Lattice constant a: calculated and measured

CoCO3 (R-3c). Calculations give 4.659 Å with PBE0, 4.686 Å with GGA-PBE and 4.653 Å with r²SCAN. Measurements give 4.662 Å (powder, X-ray diffraction).

19H-SiC. Calculations give 3.08 Å with GGA-PBEsol, 3.077 Å with r²SCAN and 3.094 Å with GGA-PBE. Experiment gives 3.08 Å (19H) and 3.073 Å (α, 19-layer).

Cs2CeCl6 (P-3m1). Calculations give 7.599 Å with HSE. In the lab it is 7.476 Å (K2GeF6 type).

hexagonal ZrP (P63/mmc). Calculations give 3.71 Å with r²SCAN and 3.661 Å with GGA-PBEsol. Measurements give 3.684 Å (β, TiP type, hexagonal) and 3.677 Å (β, γ'-MoC type).

B2 LuMg (Pm-3m). Calculations give 3.718 Å with r²SCAN, 3.725 Å with GGA-PBE and 3.679 Å with GGA-PBEsol. Experiment gives 3.7 Å (diffraction).

SrTa4O11 (P6322). Calculations give 6.241 Å with GGA-PBEsol, 6.254 Å with HSE and 6.263 Å with r²SCAN. Measurements give 6.254 Å (295 K, diffraction).

PuB2C (R-3m). Calculations give 6.528 Å with GGA-PBEsol. Measurements give 6.509 Å (ThB2C-type rhombohedral, single crystal, 295 K, hexagonal setting, single-crystal X-ray diffraction).

NbOCl3 (P-421m). Calculations give 10.86 Å with r²SCAN+D3(BJ). Measurements give 10.896 Å (diffraction) and 10.896 Å (X-ray diffraction).